First-principles data

In experiments on unstrained WMoS4 (alloy, P63/mmc), the smallest direct gap is 1.85 eV (photoluminescence). We ran GLLB-SC on tungsten molybdenum sulfide (WMoS$_{4}$) (No. 187) (under uniaxial strain of -2% in the [1-100] direction) and found that its theoretical lowest direct bandgap is 1.955 eV. When a sheet of InGaSe2 (+1% biaxial strain in its plane) is calculated with hybrid DFT (HSE06), the theoretical lowest direct bandgap is 2.452 eV. When AlB5N6 (Amm2) (at 1 GPa) is calculated with GFN1-xTB (tight binding), the theoretical lowest direct bandgap is 1.891 eV. We ran rSCAN on ZrSi$_{2}$C$_{3}$ (No. 186) and found that its theoretical lowest direct bandgap is 0.886 eV. We ran HSE06@PBE on indium yttrium aluminum nitride (InY$_{2}$AlN$_{4}$) (No. 115) (under uniaxial strain of -1% in the [100] direction) and found that its theoretical lowest direct bandgap is 1.823 eV. We ran HSE06@PBE on an atomically thin sheet of gallium telluride (GaTe) (uniaxial ΔL/L$_{0}$ = +6% along the in-plane direction orthogonal to a shortest lattice vector) and found that its theoretical lowest direct bandgap is 1.748 eV. When B6N5P (P-62m) is calculated with HSE06@PBE, the theoretical lowest direct bandgap is 1.886 eV. Experiment gives unstrained CdF2 (Fm-3m) a smallest direct gap of 8.7 eV. We ran GW (G0W0 from LDA) on fluorite CdF$_{2}$ (ε$_{biax}$ = +2.4% in the (111) plane, all other strains zero) and found that its theoretical lowest direct bandgap is 6.071 eV. When Zn$_{2}$SSe (No. 115) (ε$_{biax}$ = +2% in the (001) plane, all other strains zero) is calculated with DFT-PBE, the theoretical lowest direct bandgap is 1.342 eV. When KInClBr (Amm2) is calculated with DFT (LDA), the theoretical lowest direct bandgap is 1.998 eV. When GeSi$_{3}$O$_{8}$ (No. 5) (+2% (001) biaxial strain) is calculated with PBEsol+D3(BJ), the theoretical lowest direct bandgap is 4.830 eV. When BAlN$_{2}$ (No. 115) is calculated with GW (G0W0 from PBEsol), the theoretical lowest direct bandgap is 4.537 eV. As measured, unstrained HfO2 (monoclinic, P21/c) has a smallest direct gap of 5.61 eV (powder, 300 K, diffuse reflectance). We ran hybrid DFT (HSE06) on hafnium oxide (HfO$_{2}$) (No. 136) (keeping the WO$_{2}$ lattice) and found that its theoretical lowest direct bandgap is 3.679 eV. When cubic PbCsBr$_{3}$ is calculated with PBE+D3, the theoretical lowest direct bandgap is 1.545 eV. When Zn$_{3}$Cd$_{3}$S$_{4}$Se$_{2}$ (No. 156) (-3% (0001) biaxial strain) is calculated with HSE06@PBE, the theoretical lowest direct bandgap is 1.363 eV. As measured, unstrained SiO2 (P42/mnm) has an optical gap of 8.75 eV (single crystal, 290 K, optical absorption threshold). We ran optB88-vdW on SiO$_{2}$ (No. 33) (strained +1.5% in shear between [100] and [010]) and found that its theoretical lowest direct bandgap is 5.504 eV. When AlB$_{2}$N$_{3}$ (No. 8) (+1.2% (001) biaxial strain) is calculated with HSE06@PBE, the theoretical lowest direct bandgap is 4.661 eV. When an atomically thin sheet of mercury zinc chloride (HgZnCl$_{4}$) (ΔL/L$_{0}$ = +3% along the in-plane direction orthogonal to a shortest lattice vector, other dimensions clamped) is calculated with revPBE, the theoretical lowest direct bandgap is 2.556 eV. We ran DFT-PBE on Sn$_{2}$GeSiO$_{8}$ (No. 12) and found that its theoretical lowest direct bandgap is 1.114 eV. When SnHfSiO6 (P2) (at 1.5 GPa) is calculated with DFT-PBEsol, the theoretical lowest direct bandgap is 3.533 eV. When TiGeO$_{4}$ (No. 113) (keeping the HfGeO$_{4}$ lattice) is calculated with HSEsol, the theoretical lowest direct bandgap is 2.863 eV. Experimentally, unstrained ZnSnO3 (R-3) has a band gap of 3.7 eV (powder, optical absorption). When zinc tin oxide (ZnSnO$_{3}$) (No. 12) (under uniaxial strain of +3% in the [001] direction) is calculated with HSE06@PBE, the theoretical lowest direct bandgap is 2.818 eV. When a sheet of GeSb2Te4 is calculated with WC, the theoretical lowest direct bandgap is 0.848 eV. We ran LDA (VWN) on GeSnO$_{4}$ (No. 65) and found that its theoretical lowest direct bandgap is 0.515 eV.